Computed values

rhombohedral Ga8PAs7 (R3m) was studied in r2SCAN meta-GGA, where its mean atomic volume equals 22.4 Å^3/atom. Within HSE06 hybrid DFT, tetragonal Zr2InAl (P4/mmm) is found to have a mean atomic volume of 20.5 Å^3/atom. Within HSE06 hybrid DFT, hexagonal MoRu2Ni (P-6m2) is found to have a mean atomic volume of 13.2 Å^3/atom. Within DFT-LDA, rhombohedral HgCdSTe (R3m) is found to have a mean atomic volume of 28.5 Å^3/atom. tetragonal LaRu2GeP (I4mm) was studied in TPSS, where its mean atomic volume equals 17.8 Å^3/atom. In the lab, CdTe (F-43m) shows a volume of 34.01 Å³/atom (diffraction). Within r2SCAN meta-GGA, CdTe is found to have a mean atomic volume of 35.3 Å^3/atom. trigonal TaNb2HfC4 (P3m1) was studied in DFT (PBEsol), where its mean atomic volume equals 13.3 Å^3/atom. Within DFT (PBEsol), Li2TeF6 (P-31m) is found to have a mean atomic volume of 11.6 Å^3/atom. orthorhombic CsAlS2 (Ama2) was studied in rev-vdW-DF2, where its mean atomic volume equals 34.4 Å^3/atom. Experiment gives unstrained PbS (Fm-3m) a volume of 26.15 Å³/atom (diffraction). Within MACE-MPA-0 (machine-learned potential), galena (PbS) (+0.5% uniaxial deformation along [110]) is found to have a mean atomic volume of 27.3 Å^3/atom. BaHfN2 (I-42d) was studied in DFT-LDA, where its mean atomic volume equals 18.1 Å^3/atom. Within r2SCAN meta-GGA, cubic LiZrRuBi (F-43m) is found to have a mean atomic volume of 17.5 Å^3/atom. Within MACE-MPA-0 (machine-learned potential), Ba2Cu3S5 (Cmmm) is found to have a mean atomic volume of 24.4 Å^3/atom. Within r2SCAN meta-GGA, tetragonal TaNbCo4Al6 (I4/mmm) ((100) in-plane biaxial strain of -0.5%) is found to have a mean atomic volume of 12.9 Å^3/atom. HgBe4S5 (I-4m2) (-1% uniaxial strain along [110]) was studied in DFT (PBEsol), where its mean atomic volume equals 15.9 Å^3/atom. tetragonal Al2AsSb (P-4m2) was studied in r2SCAN meta-GGA, where its mean atomic volume equals 26.1 Å^3/atom. Within DFT (PBEsol), tetragonal CuZn2Ga (P4/mmm) is found to have a mean atomic volume of 14.0 Å^3/atom. monoclinic Rb2BiSbO4 (C2) (+1.5% uniaxial deformation along [100]) was studied in DFT (PBEsol), where its mean atomic volume equals 20.9 Å^3/atom. trigonal Ge3STe5 (P3m1) was studied in rVV10, where its mean atomic volume equals 28.0 Å^3/atom. InGa3AsSb3 (R3m) was studied in HSE12, where its mean atomic volume equals 28.7 Å^3/atom. Experimentally, AlSb (F-43m) has a volume of 28.86 Å³/atom (diffraction). Within DFT (PBEsol), AlSb (P63/mmc) is found to have a mean atomic volume of 23.1 Å^3/atom. orthorhombic Li2AgPSe2S2 (Fmm2) was studied in r2SCAN meta-GGA, where its mean atomic volume equals 21.5 Å^3/atom. Within r2SCAN meta-GGA, TiNiGe (Pnma) (-2% uniaxial strain along [010]) is found to have a mean atomic volume of 13.6 Å^3/atom. In experiments on NiSn (P63/mmc), the volume is 18.18 Å³/atom (diffraction). NiSn (P63/mmc) was studied in PET-OMat-S (machine-learned potential), where its mean atomic volume equals 17.4 Å^3/atom. In experiments on LuCu2In (Fm-3m), the volume is 17.24 Å³/atom (diffraction). Heusler LuCu2In (Fm-3m) was studied in HSE06 hybrid DFT, where its mean atomic volume equals 17.7 Å^3/atom. Within r2SCAN+rVV10, tetragonal Y4TiAl5 (P4/mmm) is found to have a mean atomic volume of 21.7 Å^3/atom. Within HISS, monoclinic Pb3SiCl2 (C2/m) is found to have a mean atomic volume of 30.3 Å^3/atom. trigonal EuLaPd2Sb2 (P-3m1) was studied in HSE06 hybrid DFT, where its mean atomic volume equals 26.0 Å^3/atom. Within HISS, orthorhombic BiInSb2Te6 (Imm2) is found to have a mean atomic volume of 31.8 Å^3/atom. monoclinic GaAl3PBi3 (Cm) was studied in PET-OMat-S (machine-learned potential), where its mean atomic volume equals 29.9 Å^3/atom. Within r2SCAN meta-GGA, tetragonal Ba2Ag2SeTeF2 (P4mm) ((100) in-plane biaxial strain of +3%) is found to have a mean atomic volume of 24.7 Å^3/atom. Within r2SCAN meta-GGA, K2HgSiSe4 (I-42m) (-2.4% uniaxial strain along [001]) is found to have a mean atomic volume of 27.2 Å^3/atom.